Computed values

Q: What does PBE+D3(BJ) give for the tantalum zirconium sulfide TaZrS₄ in P6̄m2?
A: The density of states within about 0.2 eV of the Fermi energy is 0.441 states/eV per atom.

Q: What does PET-MAD-S 1.6+D3(BJ) (machine-learned potential) give for BiSb₃Te₆ in R3m (+2.4% uniaxial deformation along [11̄00])?
A: The E_strained − E_unstrained is 2.291 meV per atom and the uniaxial stress (tension positive) is 0.932 GPa.

Q: What does PBEsol give for the yttrium scandium gallium nitride YSc₂GaN₄ in R3m?
A: The theoretical bandgap is 0.47 eV.

Task: estimate the PBEsol result for the indium copper sulfide InCuS in Pma2.
Answer: density of states within about 0.4 eV of the Fermi energy 0.194 states/eV per atom

Q: What does PBE give for the hafnium zirconium oxide Hf₃ZrO₈ in P4̄2m?
A: The V/N is 11.3 Å^3/atom.

Task: estimate the PBEsol result for Sn3S2Se in I4/mmm (remark: without LO-TO splitting).
Answer: maximum zone-center phonon frequency (no LO-TO splitting) 170 1/cm

Q: What does PET-OMAD-S+D3(BJ) (machine-learned potential) give for InPS₄ in I4̄ (P = 1 GPa)?
A: The V/N is 21.5 Å^3/atom.
Measurements on InPS4 (I-4) at ambient pressure find a volume of 23.87 Å³/atom (diffraction).

Q: What does WC give for the titanium silicide TiSi in Pm3̄m (P = 1.5 GPa)?
A: The theoretical bandgap is 0.00 eV.
In experiments on TiSi (Pnma) at ambient pressure, the band gap is 0 eV (metallic, no gap).

Q: What does PBEsol give for δ′-NbN?
A: The density of states within about 0.2 eV of the Fermi energy is 0.200 states/eV per atom and the ⟨vF⟩ is 4.783 10⁵ m/s.

Task: estimate the rSCAN result for ScAlBN₃ in P3m1.
Answer: theoretical bandgap 3.04 eV

Task: estimate the optB88-vdW result for the titanium niobium molybdenum nitride TiNb₂MoN₄ in P3m1.
Answer: density of states within about 0.2 eV of the Fermi energy 0.405 states/eV per atom

Q: What does SCAN give for the ruthenium platinum nickel silicide Ru₂PtNiSi₄ in Pm?
A: The density of states within about 0.2 eV of the Fermi energy is 0.226 states/eV per atom.